Calculated properties

## NbO4Y (#4), under biaxial strain of -2.4% in the (100) plane
DFT-PBEsol results
lattice parameter along the a axis: 5.252 Å
cell parameter along the b axis: 5.053 Å
lattice parameter c: 5.205 Å
density: 5.967 g/cm3
mean distance to the closest neighbouring atom: 2.016 Å
minimum first-shell coordination distance d_min of Nb: 1.945 Å
measured: unstrained NbO4Y (C2/c): density 5.52 g/cm³

## Mo2Si4Ta3Zr3 (#38)
DFT-r2SCAN results
lattice parameter along the a axis: 5.126 Å
cell parameter along the b axis: 8.746 Å
lattice parameter c: 8.937 Å
density: 9.291 g/cm3
mean distance to the closest neighbouring atom: 2.628 Å
minimum first-shell coordination distance d_min of Ta: 2.619 Å

## LiNaNbO6Ta (#5), -0.5% uniaxial deformation along [001]
DFT-PBE results
lattice parameter along the a axis: 5.178 Å
cell parameter along the b axis: 9.749 Å
lattice parameter c: 5.346 Å
density: 4.985 g/cm3
mean distance to the closest neighbouring atom: 2.003 Å
minimum first-shell coordination distance d_min of Ta: 1.962 Å

## ReSe6SnW (#8)
PBE+D3(BJ) results
lattice parameter along the a axis: 12.00 Å
cell parameter along the b axis: 3.178 Å
lattice parameter c: 10.53 Å
density: 8.298 g/cm3
mean distance to the closest neighbouring atom: 2.578 Å
conventional unit cell angle β: 106.3 °

## OPb6Te5 (#12), under biaxial strain of -2.4% in the (001) plane
DFT-PBE results
lattice parameter along the a axis: 22.94 Å
cell parameter along the b axis: 4.445 Å
lattice parameter c: 7.963 Å
density: 8.203 g/cm3
mean distance to the closest neighbouring atom: 2.941 Å
minimum first-shell coordination distance d_min of O: 2.359 Å

## YInSi2O7 (C2)
DFT-PBE results
lattice parameter along the a axis: 6.820 Å
cell parameter along the b axis: 8.885 Å
lattice parameter c: 4.763 Å
density: 4.373 g/cm3
mean distance to the closest neighbouring atom: 1.747 Å
conventional unit cell angle β: 101.8 °

## F2INaO2 (#63)
DFT-PBEsol results
lattice parameter along the a axis: 7.080 Å
cell parameter along the b axis: 7.354 Å
lattice parameter c: 7.168 Å
density: 3.913 g/cm3
mean distance to the closest neighbouring atom: 1.973 Å
minimum first-shell coordination distance d_min of Na: 2.342 Å
measured: a = 6.929, b = 7.274, c = 7.35 Å (293 K, diffraction, on the paper's own axes)

## CdS2Zn (#156), +3% uniaxial deformation along [11-20]
DFT-PBE results
lattice parameter along the a axis: 3.999 Å
lattice parameter c: 6.589 Å
density: 4.313 g/cm3
mean distance to the closest neighbouring atom: 2.411 Å
minimum first-shell coordination distance d_min of Zn: 2.352 Å
maximum distance from Zn to its first-shell neighbors: 2.450 Å